First-principles data

Neutral V$_{Zr}$ (site 4 of 5) in tetragonal Al3 Sc1 Zr12 (space group P4/mmm) (32-atom supercell) was studied in GGA-PBEsol, where its N(E) within ~0.4 eV of E$_{F}$ equals 1.054 states/eV per atom.
tetragonal Au3 Ca2 Ga4 In1 (space group P$\bar{4}$m2) was studied in r²SCAN+SOC, where its N(E) within ~0.4 eV of E$_{F}$ equals 0.362 states/eV per atom.
Neutral H$_{i}$ in trigonal F6 Ir1 Na1 Rb1 (space group P312) (27-atom supercell) was studied in r²SCAN, where its net spin magnetic moment per cell equals 2 μ_B and its largest atomic spin magnetic moment equals 0.538 μ_B.
Within GGA-PBEsol, trigonal Hg2 Pb2 S3 Se1 (space group P3m1) is found to have an electron band mass of 0.16 mₑ.
Within HSE, triclinic Al7 In1 Pt6 Si1 (space group P1) is found to have a formation energy per atom of -1.02 eV per atom.
Within r²SCAN+SOC, monoclinic Os1 Ru1 Te4 (space group P2/m) is found to have a harmonic average of the effective mass of holes over crystal directions of 0.381 mₑ.
Within GGA-PBEsol, the (001) surface plane of orthorhombic Au1 Sr2 (space group Pnnm) (d$_{slab}$ = 9.0 Å) is found to have a N(E) within ~0.2 eV of E$_{F}$ of 0.734 states/eV per atom.
Within r²SCAN, Hf2Zn3In (space group Fmmm) is found to have a lattice parameter a of 6.321 Å, a cell length b of 8.830 Å and a c-axis length of 15.29 Å.
Within DFT-LDA, a two-dimensional crystal of orthorhombic Mo1 S3 Se1 W1 (space group Pmc2$_{1}$) (1L nanosheet) (remark: doubtful) is found to have an ionisation energy of 6.10 eV.
Within HSE, the (110) surface plane of orthorhombic Al1 Ti3 Zn1 (space group Cmcm) (d$_{slab}$ = 7.6 Å) is found to have a work function φ of 3.60 eV.
Within r²SCAN, the (11-20) surface of CaScB4 (space group P6/mmm) (9.5 Å film) is found to have a N(E) within ~0.2 eV of E$_{F}$ of 0.223 states/eV per atom.
Mn2PdNi3 (space group P2/m) was studied in GGA-PBEsol (remark: doubtful: it relaxed to a cell whose proportions differ from the given one's by over 8%), where its V/N equals 11.9 A^3/atom.
rhombohedral Al2 As3 Ga4 N3 (space group R3) was studied in GGA-PBEsol, where its V/N equals 16.3 A^3/atom.
Pb substituting for Ag in LiAgGa2S4 (space group I-4) (1 in 4) was studied in r²SCAN, where its substitution energy E$_{sub}$ equals 2.14 eV.
Within r²SCAN, Te$_{S}$ (site 2 of 4) in rhombohedral Hg1 S3 Zn2 (space group R3) (1 out of 24) is found to have a lattice parameter a of 6.831 Å, a c-axis length of 19.49 Å, an average nearest-neighbor distance at the 4-coordinate dopant site of 2.643 Å and a per-atom volume change ΔV/V$_{0}$ of 1.579 %.
Within HSE, Ga$_{Pt}$ in rhombohedral Au2 Pt1 Sc4 Zn1 (space group R$\bar{3}$m) (1 out of 4) is found to have a N(E) within ~0.4 eV of E$_{F}$ of 0.494 states/eV per atom.
Sn$_{Pb}$ (next to 2 S and 4 Se) in orthorhombic ordered PbS$_{0.5}$Se$_{0.5}$ (space group Cmmm) (Sn doping level: 3.12%) was studied in revPBE0, where its calculated width of the largest electronic gap close to E$_{F}$ equals 1.436 eV and its calculated E$_{LUMO}$ − E$_{HOMO}$ equals 1.436 eV. As measured, undoped PbS0.5Se0.5 (alloy, Fm-3m) has a band gap of 0.33 eV (300 K).
Within mTASK, Fe$_{Zn}$ (site 1 of 2) in alpha-Zn$_{3}$V$_{2}$O$_{8}$ (1 out of 6) is found to have a net spin magnetic moment per cell of 4 μ_B and a largest atomic spin magnetic moment of 3.757 μ_B.
Neutral V$_{Mg}$ in cubic Co1 Ge1 Mg1 Ru1 (space group F$\bar{4}$3m) (32 atoms per supercell, pure elements as reference) was studied in r²SCAN, where its formation enthalpy equals 1.68 eV.
Within PET-MAD-S 1.6+D3(BJ) (machine-learned potential), monoclinic Au1 In1 Te2 (space group P2$_{1}$) is found to have a formation energy per atom of -0.24 eV per atom.
Cl$_{S}$ (site 1 of 2) in monoclinic Pt2 S2 Se1 Te1 (space group P2$_{1}$/m) (1 out of 8) was studied in r²SCAN+D3(BJ), where its substitution energy E$_{sub}$ equals 0.38 eV.
orthorhombic Hf2 Se1 Zr1 (space group Cmcm) was studied in r²SCAN, where its N(E) within ~0.4 eV of E$_{F}$ equals 0.571 states/eV per atom, its isotropic shear modulus μ (Hill approximation) equals 58.43 GPa, its E$_{Hill}$ equals 151.7 GPa, its ν$_{H}$ equals 0.298, its longitudinal wave speed c$_{L}$ in a polycrystal equals 4.335 km s⁻¹ and its transverse sound velocity v$_{t}$ of the polycrystalline aggregate equals 2.325 km s⁻¹.
Within MACE-MPA-0 (machine-learned potential), orthorhombic Rh2 Ru1 Ta1 (space group Cmcm) is found to have a transverse sound velocity v$_{t}$ of the polycrystalline aggregate of 3.012 km s⁻¹ and a Θ$_{D}$ (elastic) of 408.9 K.
Within GGA-PBEsol, orthorhombic Dy1 Ga1 Pt1 (space group Pnma) is found to have a net magnetic moment μ of 1.57 μB/atom.